Simulation summary

compound	space group	theory	remark	V/N [Å^3/atom]	lab value
TaPd₂Cu	P4/mmm	N12	-	15	-
Y2SeSTe	Imm2	MS0	-	32	-
RbVBr3	P63/mmc	SevenNet-0 (machine-learned potential)	-	32	volume = 29.85 Å³/atom (diffraction)
HfTiNbN3	P3m1	SevenNet-0 (machine-learned potential)	-	11	-
CdZnHg₂Se₃Te	Cm	PET-OMAD-S (machine-learned potential)	-	28	-
MgTaRu2	Fm-3m	PBEsol	-	15	-
MgLa2HfO6	R-3	r²SCAN	-	13	-
Bi₇SbP₆Se₂	Cm	HSE06	-	26	-
Cs₂PbCl₂Br₂	I4/mmm	PBEsol	-	40	-
Ta₄Pd	Fmmm	PET-OMat-S (machine-learned potential)	-	18	-
α-WO₃	P4/nmm	r²SCAN	-	14	volume = 13.83 Å³/atom (diffraction)
SnGe₂	C2/m	MACE-MPA-0 (machine-learned potential)	-	27	-
Rb₄PtAs₂	C2/m	MACE-MPA-0 (machine-learned potential)	-	41	-
Cr2CoGe	F-43m	PBEsol	doubtful	12	-
AgSbSeS₂	Cm	PET-OMat-S (machine-learned potential)	-	26	-
AgAu₃Ga₄O₈	R3̄m	HSE06	-	12	-